Q: What does r²SCAN+D3 give for PtCaO3 (No. 63)?
A: The lattice parameter along the a axis is 3.132 Å, the b-axis length is 9.842 Å and the unit cell dimension c is 7.327 Å.
In the lab, it shows a = 3.126, b = 9.92, c = 7.351 Å (diffraction, on the paper's own axes).

Q: What does PBE0 give for galenobismutite (Bi2PbS4) (remark: it relaxed far from the starting structure)?
A: The lattice parameter along the a axis is 12.302 Å, the b-axis length is 4.035 Å and the unit cell dimension c is 14.776 Å.
When Bi2PbS4 (Pnma) is measured, a = 11.79, b = 14.59, c = 4.1 Å (orthorhombic galenobismutite, Pnam, Pnam setting, X-ray diffraction, on the paper's own axes).

Q: What does r²SCAN+rVV10 give for Hg3AsS4Br (P63mc)?
A: The lattice parameter along the a axis is 7.476 Å and the unit cell dimension c is 9.281 Å.
Measurements on Hg3AsS4Br (P63mc) find a = 7.437, c = 9.347 Å (single crystal, 293 K, single-crystal X-ray diffraction).

Q: What does BLYP give for D022 Al3Nb?
A: The lattice parameter along the a axis is 3.887 Å and the unit cell dimension c is 8.751 Å.
In experiments on it, a = 3.844, c = 8.605 Å (D022).